| Compound | Symmetry | System | Functional | Remark | Result | expt. |
|---|---|---|---|---|---|---|
| Ca2PN3 | Cmc21 | - | PBEsol | - | total (electronic + ionic) dielectric constant 12 | - |
| Ga1 Ti5 | Cmmm | - | r²SCAN | doubtful: it includes the strain energy of another functional's geometry | E$_{form}$ -0.2 eV per atom | - |
| Mg2PbSiSb4 | I-4 | +1.6% biaxial strain in the (001) plane, other dimensions held | PET-MAD-S 1.6+D3(BJ) (machine-learned potential) | without LO-TO splitting | highest phonon wavenumber at q = 0 (without LO–TO splitting) 320 cm-1 | - |
| cubic diamond (carbon) | - | +3% (110) biaxial strain | GFN1-xTB (tight binding) | - | strain energy 40.71 meV/atom; half-trace of the in-plane stress tensor (compression negative) 37.07 GPa | - |
| TiMoP2 | P-3m1 | - | PBEsol+SOC | - | cell volume per atom 14 Å³ per atom | - |
| F8 Si1 Sr2 | C2/m | ε = +3% along [001], all other strain components zero | SevenNet-l3i5 (machine-learned potential) | - | lowest ω$_{opt}$(Γ) (< 0 if imaginary) 78.17 cm-1 | - |
| La1 Rb1 S2 | P$\bar{3}$m1 | - | PBEsol | - | lowest ω$_{opt}$(Γ) (< 0 if imaginary) 48.97 cm-1; mean κ$_{lat}$ (T = 300 K) 2.732 W m-1 K-1; κ$_{L}$ (⊥ c, 300 K) 3.276 W m-1 K-1; c-axis lattice thermal conductivity at 300 K 1.644 W m-1 K-1; orientation-averaged phonon thermal conductivity at 300 K for isotopically pure material 2.744 W m-1 K-1 | - |
| Cu3 Sn1 | P6$_{3}$/mmc | - | r²SCAN | - | cell volume per atom 14 Å³ per atom | Cu3 Sn1 (Cmcm): volume = 14.29 Å³/atom (293 K, diffraction) |
| dicopper tin trisulfide | Imm2 | - | HISS | - | cell volume per atom 20 Å³ per atom | Cu2SnS3 (Cc): volume = 20.06 Å³/atom (293 K, diffraction) |
| Na1 S1 Sb1 | P2$_{1}$/m | - | PBEsol | - | Hill shear modulus 8.38 GPa; Young's modulus (Voigt–Reuss–Hill average) 22.07 GPa; ν (Hill average) 0.317; speed of sound (longitudinal, polycrystalline) 3.001 km s⁻¹; transverse sound velocity v$_{t}$ of the polycrystalline aggregate 1.554 km s⁻¹; θ$_{D}$ from elastic constants 170.1 K | - |
| niobium arsenide | I4$_{1}$md | -1.2% (100) biaxial strain | PBEsol | without LO-TO splitting | highest phonon wavenumber at q = 0 (without LO–TO splitting) 278 cm-1 | NbAs (I41md): highest zone-centre phonon = 268 cm⁻¹ (at room temperature, by Raman spectroscopy, on a single crystal) |
| boron monoselenide | P$\bar{3}$m1 | - | MACE-MPA-0+D3(BJ) (machine-learned potential) | doubtful: it relaxed to a cell whose proportions differ from the given one's by over 8% | cell volume per atom 18 Å³ per atom | - |
| AlB2N3 | Imm2 | at 4 GPa | PBEsol | without LO-TO splitting | highest phonon wavenumber at q = 0 (without LO–TO splitting) 959 cm-1 | - |
| Au2 Co1 Ru1 | I$\bar{4}$m2 | in the RuRhAu$_{2}$ lattice | HSE12s | - | average DOS within approximately ±0.2 eV of the Fermi level 0.330 states/eV per atom; spin polarization around the Fermi energy -44.79 %; maximum local spin moment 2.493 Bohr magnetons | - |
| Ag1 Br8 Cu1 Ga2 | C2 | - | r²SCAN | - | lowest ω$_{opt}$(Γ) (< 0 if imaginary) 26.77 cm-1; average high-frequency dielectric constant 3.422; direction-averaged n(0) 1.850 | - |
| Cu1 Rh1 W2 | I4/mmm | - | PBEsol | - | C$_{13}$ 214.4 GPa; C$_{33}$ 388.7 GPa; C$_{44}$ 140.5 GPa; intraband plasma frequency ω$_{p}$ (isotropic average) 5.641 eV; basal-plane Drude plasma energy ħω_p 6.273 eV; Drude ħω_p (c-axis component) 4.097 eV | - |